Simulation summary

MACE-MPA-0+D3(BJ) (machine-learned potential) predicts that InGaAl2P4 (P-42m) has a mean atomic volume of 21.6 Å3/atom.

PBEsol gives TiSiGe (No. 22) a mean atomic volume of 14.6 Å3/atom.

PBE gives BaAgAs (P63/mmc) a mean atomic volume of 28.3 Å3/atom. Measurements on BaAgAs (P63/mmc) find a volume of 27.32 Å³/atom (diffraction).

GFN1-xTB (tight binding) predicts that rock-salt InAs (Fm-3m) (+1.6% biaxial strain in the (111) plane) has a mean atomic volume of 19.4 Å3/atom. Measurements on unstrained InAs (F-43m) find a volume of 27.79 Å³/atom (diffraction).

PET-OMAD-S (machine-learned potential) predicts that ordered Si₀.₅Ge₀.₅ (No. 194) has a mean atomic volume of 17.6 Å3/atom.

PBE+D3 gives rock-salt AgBr (Fm-3m) a mean atomic volume of 24.1 Å3/atom. In the lab, AgBr (Fm-3m) shows a volume of 24.07 Å³/atom (diffraction).

PBEsol gives GeS₂ (No. 180) a mean atomic volume of 28.8 Å3/atom. When GeS2 (I-42d) is measured, the volume is 22.88 Å³/atom (diffraction).

PET-OMAD-S (machine-learned potential) gives InGaO₃ (No. 8) ((100) biaxial strain, ε = +3%) a mean atomic volume of 12.2 Å3/atom. Measurements on unstrained InGaO3 (P63/mmc) find a volume of 11.42 Å³/atom (diffraction).